DFT results

| formula | space group | case | measured | method | remark | result |
|---|---|---|---|---|---|---|
| Ga₃V₃As₈ | P-6, #174 | - | - | RPBE | - | total magnetic moment per atom 0.1 μB/atom |
| HgCl₂ | - | 2D sheet | - | GGA-PBEsol | - | calculated lowest direct band-gap energy E_dir 2.552 eV |
| CdBeSSe | P3m1 | - | - | GGA-PBE | - | cell volume per atom 21 A^3/atom |
| TaTi₂VSi₄ | Pmmm, #47 | - | - | GGA-PBE | - | DOS near E_F (about ±0.2 eV) 0.544 states/eV per atom |
| Si₃CGe₂ | Imm2, #44 | - | - | GGA-PBEsol | - | DOS near E_F (about ±0.2 eV) 0.086 states/eV per atom |
| YLuO3 | R-3c | - | - | GGA-PBE | - | m_h* (harmonic average over directions) 0.783 m_e |
| Pb₂HgSn₂Te₅ | P4mm, #99 | 2 GPa | - | GGA-PBEsol | - | cell volume per atom 29 A^3/atom |
| NiBr₂ | R-3m, #166 | 3 GPa | NiBr2 (R-3m) at ambient pressure: ordered moment = 2 μB (for Ni) | rev-vdW-DF2 | - | highest spin magnetic moment among all atomic sites 1.331 μB |
| SmLa | Pm-3m, #221 | - | - | SevenNet-0 (machine-learned potential) | - | cell volume per atom 36 A^3/atom |
| Pt | Fm-3m | - | shear modulus = 60.8 GPa (293 K), Young's modulus = 168 GPa (fcc), C11 = 346.7 GPa (fcc, 298 K), C12 = 251 GPa (cubic, single crystal, 298 K) | LDA | - | DOS near E_F (about ±0.2 eV) 1.732 states/eV per atom; mean carrier speed at the Fermi energy 4.449 10⁵ m/s; G_VRH 73.03 GPa; aggregate Young's modulus Y (VRH) 203.3 GPa; elastic constant C11 388.2 GPa; elastic constant C12 274.6 GPa |
| InAl₃N₄ | P3m1, #156 | 15 GPa | - | GLLB-SC | - | m_h* (harmonic average over directions) 0.932 m_e |
| TaZr₃Si₂Ge₂ | Pm, #6 | - | - | GGA-PBE | - | calculated E_g 0.0 eV |
| ErMnIn3 | P4/mmm | - | - | GGA-PBE | - | cell volume per atom 22 A^3/atom |
| Sr₂ZrNbO₆ | I4/m, #87 | - | - | GGA-PBEsol | - | DOS near E_F (about ±0.2 eV) 0.231 states/eV per atom; energy difference ΔE with respect to the P4/mmm phase -22.19 meV per atom |
| RuNi3CuAl5 | P4mm | +2.4% shear strain between [100] and [001] | - | MACE-MPA-0 (machine-learned potential) | - | ΔE vs. the undeformed cell 2.319 meV per atom; tangential stress 2.458 GPa |
| SnSi₄C₅ | R3m, #160 | - | - | GFN1-xTB (tight binding) | without LO-TO splitting | maximum zone-center phonon frequency (no LO-TO splitting) 877 cm-1 |